DFT results

SrPbSbI (R3m), on the lattice of SrPbAsI by optB88-vdW -> calculated band gap 1.41 eV
HfZr2N3 (No. 164) by r2SCAN -> density 9.387 g/cm³, mean distance to the nearest neighbour 2.265 Å, lattice constant a 3.224 Å, lattice constant c 15.84 Å, mean distance from the Zr site to its 6 nearest neighbours 2.303 Å
Cs3Cl2Br (No. 71), uniaxially strained by -1.2% along [100] by PBEsol -> longest distance from Br to its first shell of neighbours 3.569 Å, mean transverse strain 0.429 %
BaLaCo2O6 (No. 123), +1% biaxial strain parallel to (001) by PBEsol (remark: doubtful) -> net moment 0.43 μB per atom [experimental value: unstrained Ba0.5La0.5CoO3 (P4/mmm): saturation moment per atom = 0.4 μB (5 K, SQUID magnetometry)]
HfTiS4, atomically thin sheet, in-plane strain: +1%, biaxial by HSE06 -> calculated smallest direct gap 1.366 eV
Ru4SiPb (No. 187) by r2SCAN (remark: doubtful: it includes the strain energy of another functional's geometry) -> energy of formation 0.36 eV per atom
ZrNiSi2 (No. 123) by LAK -> density of states within about 0.2 eV of the Fermi level 0.468 states/eV per atom, mean Fermi velocity 4.866 10⁵ m/s
wurtzite ZnSe, -0.75% biaxial strain parallel to (0001) by PBE -> volume 24.0 Å³ per atom [experimental value: unstrained ZnSe (P63mc): volume = 22.39 Å³/atom (diffraction)]
TiRuIr2O8 (No. 35) by PBE -> volume 10.9 Å³ per atom
KScO2 (No. 166), +0.8% biaxial strain parallel to (0001) by PBE -> calculated band gap 3.63 eV
HfZrO4 (No. 59), -1% biaxial strain parallel to (001) by PBEsol -> longest distance from Hf to its first shell of neighbours 2.052 Å, strain normal to the (001) plane 0.451 %
AgGaSeS (No. 24), -3% biaxial strain in (001), no Poisson relaxation by LDA -> hole mass (harmonic mean over directions) 0.252 m_e, energy relative to the unstrained cell 21.10 meV/atom, mean in-plane stress, positive in tension -5.483 GPa
Cs3Bi (No. 225) by r2SCAN -> volume 51.4 Å³ per atom
Ca2TiSnO6 (Pmm2) by r2SCAN (remark: doubtful: the cell is unstable against strain in DFT) -> bulk modulus 146 GPa
C15 ZrMo2, +0.8% biaxial strain parallel to (001) by vdW-DF-cx -> density of states within about 0.2 eV of the Fermi level 0.553 states/eV per atom, energy relative to the unstrained cell 1.722 meV/atom, mean in-plane stress, positive in tension 1.911 GPa
NbMoSe2Te2 (No. 187), +2% biaxial strain in (0001), no Poisson relaxation by rev-vdW-DF2 -> mean distance to the nearest neighbour 2.685 Å, shortest distance from Mo to its first shell of neighbours 2.736 Å, longest distance from Mo to its first shell of neighbours 2.736 Å